InAl4P5 in R3m by DFT (PBE) => calculated smallest direct gap 1.949 eV
hexagonal hafnium tantalum niobium nitride (HfTa2NbN4) in P-6m2, P-6m2 chemical order, 20% hetero-pairs by DFT (PBE) => energy of formation -1.33 eV per atom
VW4Si10 in I4/mmm by DFT (PBE) => density of states within about 0.4 eV of the Fermi level 0.213 states/eV per atom
Mg3Zn5O8 in Pm by DFT (PBE) => mean electron mass 0.24 electron masses
rhombohedral sodium chromium fluoride (Na5CrF8) in R-3m by DFT (r2SCAN) => largest spin moment on one atom 2.880 μB
trigonal ordered In0.75Ga0.25Se in P3m1 by PBEsol+D3(BJ) (remark: doubtful: the gap is so narrow that the bands may be inverted) => mean electron mass 0.06 electron masses
Al2AsSb in P3m1, -3% biaxial strain in the (0001) plane, other dimensions held by PET-OMat-S (machine-learned potential) (remark: without LO-TO splitting) => top optical phonon 376 cm⁻¹
antiperovskite ZnCNi3, biaxially strained by +1% in the (001) plane by DFT (PBEsol) => density of states within about 0.2 eV of the Fermi level 0.813 states/eV per atom, energy relative to the unstrained cell 2.744 meV/atom, mean in-plane stress, positive in tension 4.165 GPa
hexagonal Mo1 Se1 Te1 in P-6m2 by DFT (r2SCAN) => hole mass (harmonic mean over directions) 0.998 m_e
monoclinic hafnium titanium tantalum oxide (HfTi2TaO8) in Pm by DFT (PBEsol) => density of states within about 0.4 eV of the Fermi level 0.422 states/eV per atom, spin polarisation near the Fermi level 38.18 %, largest spin moment on one atom 0.278 μB
inverse trirutile Mn2TeO6 in P4_2/mnm, -3% axial strain along [110] at fixed cross-section by DFT (PBEsol) => calculated band gap 0.00 eV
Ti2CO2 in I-4m2, at 3 GPa by DFT (LDA) => volume 11.5 Å³ per atom
orthorhombic Cu-Co-Al compound CuCoAl in Pmmm, lattice fixed to that of CuRhAl by DFT (LDA) => net moment 0.00 μB per atom
orthorhombic ordered Ba0.5Sr0.5FCl in Imma, under uniaxial strain of +0.75% in the [001] direction by DFT (r2SCAN) => longest distance from Cl to its first shell of neighbours 3.671 Å, mean transverse strain -0.255 %
ordered In0.5Ga0.5Se, two-dimensional structure by DFT (PBE) (remark: doubtful) => ionization potential 5.98 eV
Mg8ZnCdO10 in R-3m by DFT (PBE) => calculated smallest direct gap 2.239 eV
trigonal Co-Cu-Sn compound CoCuSn2 in P-3m1 by optB86b-vdW => volume 17.7 Å³ per atom
orthorhombic ordered Cd0.5Zn0.5Se0.5Te0.5 in Pmm2, biaxially strained by +2% in the (001) plane by PET-MAD-S 1.6 (machine-learned potential) => lowest optical phonon at the zone centre (negative if imaginary) 53.40 cm⁻¹
vacancy-ordered double perovskite Rb2SeBr6 in Fm-3m by SevenNet-0 (machine-learned potential) => energy of formation -1.06 eV per atom
ilmenite-type zinc metatitanate by DFT (PBE) => calculated smallest direct gap 3.074 eV [measured: band gap = 3.1 eV]
rhombohedral ordered LiTa0.5Nb0.5O3 in R-3, external pressure of 8 GPa by DFT (PBEsol) (remark: doubtful: the k-points may have missed a band edge, or a crossing of bands) => hole mass (harmonic mean over directions) 0.807 m_e
szomolnokite (H2FeSO5) in C2/c by SevenNet-0 (machine-learned potential) (remark: not the ground state) => volume 10.7 Å³ per atom [measured: volume = 10.10 Å³/atom (113 K, diffraction)]
hexagonal germanium monosulfide in P-6m2 by AM05 => calculated band gap 0.00 eV [measured: GeS (orthorhombic layered, Pnma): band gap = 1.69 eV (80 K, optical absorption)]
CaNb2O6 in P42/mnm, -1.2% biaxial strain in the (001) plane by DFT (r2SCAN) => lattice constant a 4.814 Å, lattice constant c 9.651 Å, density 4.780 g/cm³, mean distance to the nearest neighbour 2.004 Å, shortest distance from Nb to its first shell of neighbours 1.971 Å, longest distance from Nb to its first shell of neighbours 2.001 Å [measured: unstrained CaNb2O6 (Pbcn): density = 4.72 g/cm³]
K2Mn3Ge5O14 in P-1 by PBE+U => volume 14.7 Å³ per atom
monoclinic magnesium aluminum nitride (Mg3Al2N4) in C2/c, biaxially strained by +2% in the (100) plane by DFT (PBE) => mean electron mass 0.25 electron masses
trigonal S1 Se5 Sn2 Ti1 in P3m1 by PBE+D3(BJ) => energy of formation -0.62 eV per atom
tetragonal titanium niobium nitride (TiNbN2) in P4/mmm, under uniaxial strain of -0.8% in the [001] direction by SCAN => volume 10.1 Å³ per atom
tetragonal strontium hafnium tin oxide (Sr2HfSnO6) in I4/m by MACE-MPA-0 (machine-learned potential) => volume 13.8 Å³ per atom
rhombohedral Mn-Co compound Mn3Co4 in R-3m by AM05 => density of states within about 0.2 eV of the Fermi level 1.546 states/eV per atom
tetragonal Al2 As2 Ga1 Sb1 in I-4m2, external pressure of 4 GPa by DFT (PBE) => change in volume -5.852 %
orthorhombic Ca2Si in Pnma, -3% uniaxial strain along [010], other dimensions held by DFT (PBEsol) => energy relative to the unstrained cell 6.291 meV/atom, uniaxial stress, positive in tension -2.487 GPa